First-principles data

Compound & Space group & System & Theory & Remark & Bulk modulus [GPa] & lab value \\
\hline
tetragonal intermetallic Co2Ni & #129 & - & MACE-MPA-0 (machine-learned potential) & - & 209 & - \\
Hg2AsCl & R3m & - & SevenNet-0 (machine-learned potential) & - & 27 & - \\
tetragonal lead tin titanium oxide (Pb2SnTiO6) & #99 & - & GGA-PBEsol & - & 121 & - \\
cubic iron (Fe) & #225 & - & WC & doubtful & 313 & Fe (Im-3m): bulk modulus 168 GPa (293 K) \\
orthorhombic Pb3SSe2 & #71 & - & DFT-LDA & - & 61 & - \\
cubic cesium manganese fluoride & #221 & - & GGA-PBEsol & - & 69 & - \\
lonsdaleite (C) & P63/mmc & - & GGA-PBEsol & - & 452 & C (diamond): bulk modulus 443 GPa (isothermal) \\
nickel (Ni) & - & - & DFT-LDA & - & 258 & bulk modulus 186 GPa \\
TiAl3-type Pd3In & - & started as I4/mmm (form 2) & PET-OMAD-S (machine-learned potential) & - & 161 & - \\
orthorhombic intermetallic WMo3 & #51 & - & PET-MAD-S 1.6 (machine-learned potential) & - & 192 & - \\
orthorhombic vanadium tantalum silicide (VTa2Si6) & #69 & - & SevenNet-l3i5 (machine-learned potential) & - & 233 & - \\
trigonal Te & P3121 & - & DFT-LDA & - & 45 & bulk modulus 23 GPa (measurement temperature between 1 and 300 K) \\
rhombohedral HfZr3C3N & #160 & - & PET-OMat-S (machine-learned potential) & - & 224 & - \\
cubic barium zirconate & - & started as R3m & MACE-MPA-0 (machine-learned potential) & - & 150 & - \\
trigonal indium aluminum arsenide (InAlAs2) & #156 & - & PET-OMat-S (machine-learned potential) & - & 55 & - \\
monoclinic indium gallium aluminum arsenide (InGa3Al3As7) & #8 & - & PET-OMAD-S (machine-learned potential) & - & 63 & - \\